{"compound": "Sc₆Co₃NiZn₂", "space_group": "I4mm, #107", "method": "N12", "magnetic moment [μB per atom]": 0.0}
{"compound": "MgYRhCu", "space_group": "F-43m, #216", "method": "LAK", "volume per atom [Å³/atom]": 19}
{"compound": "Be₅Hf", "space_group": "P6/mmm, #191", "method": "PET-OMAD-S (machine-learned potential)", "volume per atom [Å³/atom]": 10}
{"compound": "SbSAt", "space_group": "P2₁/m, #11", "method": "DFT-LDA", "speed of sound (shear waves, polycrystal) [km/s]": 1.014, "Θ_D (elastic) [K]": 106.1}
{"compound": "ZrCd₂", "space_group": "Fddd, #70", "system": "on the lattice of ZrSn2", "method": "DFT (r2SCAN)", "average nearest-neighbor distance ⟨d_NN⟩ [Å]": 2.969, "mean distance between the cadmium site and the 10 closest atoms [Å]": 3.139}
{"compound": "CoBi₂O₆", "space_group": "P-31m, #162", "system": "+2.4% uniaxial strain along [0001], other dimensions held", "method": "DFT (PBEsol)", "remark": "doubtful: two programs disagree under PBEsol", "density of states within about 0.2 eV of the Fermi energy [states/eV per atom]": 0.464, "spin polarization near E_F [%]": -66.05, "largest local spin magnetic moment μ_spin [μ_B]": 2.439, "σ (uniaxial, tension positive) [GPa]": 1.418}
{"compound": "B1 indium nitride", "system": "+3% uniaxial strain along [110], other dimensions held", "method": "hybrid DFT (HSE06)", "remark": "without LO-TO splitting", "maximum zone-center phonon frequency (no LO-TO splitting) [cm⁻¹]": 287, "experimental value": "InN (F-43m): highest zone-centre phonon 457 cm⁻¹ (film, Raman scattering)"}
{"compound": "CsYIn₂Br₅Cl", "space_group": "P1, #1", "method": "DFT (PBEsol)", "reciprocal of the direction-averaged inverse hole effective mass [m₀]": 0.899, "Hill-averaged shear modulus G_H [GPa]": 1.79, "E_Hill [GPa]": 5.13, "ω_max(Γ) of the simulation cell [cm⁻¹]": 228.7, "alloy formation enthalpy from the R3 parent compounds CsYIn₂Cl₆ and CsYIn₂Br₆ [meV/atom]": -0.704, "ν_H": 0.435}